Calculated properties

1. hcp In: LDA volume 25 Å³/atom; vs lab value: In (I4/mmm): volume = 25.49 Å³/atom (diffraction)
2. AgInTeS (I212121), -1% uniaxial strain along [100]: HSE06@PBE calculated smallest direct gap 1.034 eV
3. Ni8As2P (C2/m), -0.8% biaxial strain in the (001) plane: SOGGA density of states within about 0.4 eV of the Fermi level 0.577 states/eV per atom
4. NiSi₃Zr (Cmmm): HISS+SOC calculated band gap 0.0 eV
5. Cu₂I₆Te (R3̄): HSE06+D3 elastic constant C13 2.42 GPa, elastic constant C33 6.56 GPa, elastic constant C44 2.54 GPa, Poisson's ratio (Hill average) 0.234
6. BaCa₂CdMgZn₂ (R3m): GGA-PBEsol volume 29 Å³/atom
7. CuGaInO₄ (R3m): r²SCAN density 6.417 g/cm³, mean distance to the nearest neighbour 1.960 Å, lattice constant a 3.395 Å, lattice constant c 24.28 Å, mean distance from the Cu site to its 4 nearest neighbours 1.971 Å
8. AlCa₃FO₄ (I4/mcm): GGA-PBEsol hole mass (harmonic mean over directions) 1.802 m_e